K2TiSe3 (Cmc21) / r²SCAN / net magnetization 0.00 μB/atom
Zr6NiTe2 (P-62m, No. 189) / r²SCAN / ΔEf -0.66 eV atom⁻¹
Al3BN4 (Pm, No. 6) / r²SCAN / cell volume per atom 9.3 Å^3/atom
Ba2LaBiO6 (I4/m, No. 87) / HSE / theoretical band-gap energy 3.54 eV; vs observed: Ba2LaBiO6 (C2/m): band gap = 1.6 eV (optical absorption)
Zn3Te2S (I-4m2) / r2SCAN+rVV10 / ΔEf -0.63 eV atom⁻¹
magnesium ferrite (R3m, No. 160), element: Li / r²SCAN / average binding energy of interstitial Li 1.94 eV atom⁻¹ / mean lithium intercalation potential 1.94 V / relative volume change on filling with lithium -0.3 %
Sr2C2S (Cmme, No. 67) / r²SCAN / ΔEf -1.04 eV atom⁻¹
Cs2CaSnBr6 (P21/c) / HSEsol / theoretical band-gap energy 3.86 eV
LiMgF3 (R3c, No. 161) / r²SCAN / ΔEf -3.56 eV atom⁻¹
CdAu2SiTe4 (I222, No. 23) / r2SCAN+rVV10 / crystal density 7.29 g cm⁻³ / E_coh 3.12 eV atom⁻¹
LiMgFeF6 (P42nm, No. 102) / r2SCAN+U / crystal density 3.44 g cm⁻³ / energy relative to the most stable decomposition products -11 meV per atom
Sc3Co (C2/m) / GGA-PBEsol / ΔEf -0.21 eV atom⁻¹
PbCuBS3 (C2/m, No. 12) / r²SCAN / net magnetization 0.00 μB/atom
K2As (R-3m, No. 166) / r2SCAN+rVV10 / cell volume per atom 32.9 Å^3/atom
Na2CrMnAs2 (Pccm) / r²SCAN / maximum on-site magnetic moment 3.81 μB / spontaneous magnetization 0.00 T / spin polarization ratio at the Fermi energy (absolute value) 0.0 % / energy gain of the FM state over the most stable alternative spin configuration -277 meV per magnetic atom
CdI2-type rhodium ditelluride / r2SCAN+D4 / ΔEf -0.44 eV atom⁻¹
Ti4C3S (P3m1, No. 156), spin polarisation off / r²SCAN / compression modulus 218 GPa
Li47N11Te7 (Cm, No. 8) / r²SCAN / energy relative to the most stable decomposition products 29 meV per atom
manganese(III) chloride (C2/m, No. 12) / r2SCAN+rVV10 / ΔEf -1.41 eV atom⁻¹
ScMnH8 (I-4, No. 82), spin polarisation off / r²SCAN / cell volume per atom 7.1 Å^3/atom
tetragonal platinum(II) sulfide / HSE06 with spin-orbit coupling / theoretical band-gap energy 1.47 eV; vs observed: band gap = 0.64 eV (tetragonal, B17, polycrystal, thermal gap, p-type)
Rb2Sr(SeO4)2 (R-3m, No. 166) / r²SCAN / crystal density 4.29 g cm⁻³ / energy relative to the most stable decomposition products -6 meV per atom / E_coh 4.09 eV atom⁻¹
Al3B2P3O12(PO4)2 (I-4, No. 82) / HSE / theoretical band-gap energy 7.95 eV
TiVF6 (R-3, No. 148) / HSE / theoretical band-gap energy 1.02 eV
MgZnMn3Ti3O12 (R3, No. 146) / r²SCAN / crystal density 4.80 g cm⁻³ / E_coh 5.70 eV atom⁻¹
ReSiB (Pnma, No. 62) / r²SCAN / net magnetization 0.00 μB/atom
LiMnTe2 (P-3m1, No. 164) / r²SCAN / net magnetization 1.00 μB/atom
TiPdSn (P63/mmc, No. 194) / r²SCAN / maximum on-site magnetic moment 0.97 μB / spontaneous magnetization 0.00 T / spin polarization ratio at the Fermi energy (absolute value) 0.0 %
Sm3ZrSb5 (P63/mcm) / GGA-PBEsol / f → unoccupied band transition energy within Hubbard-I 6.1 eV
CsVF3 (P63/mmc, No. 194) / r²SCAN / net magnetization 0.00 μB/atom
BaTh2Se5 (I4/mcm) / HSE06+D3 / ΔEf -2.15 eV atom⁻¹
YPtAs (P63/mmc, No. 194) / r2SCANh / net magnetization 0.00 μB/atom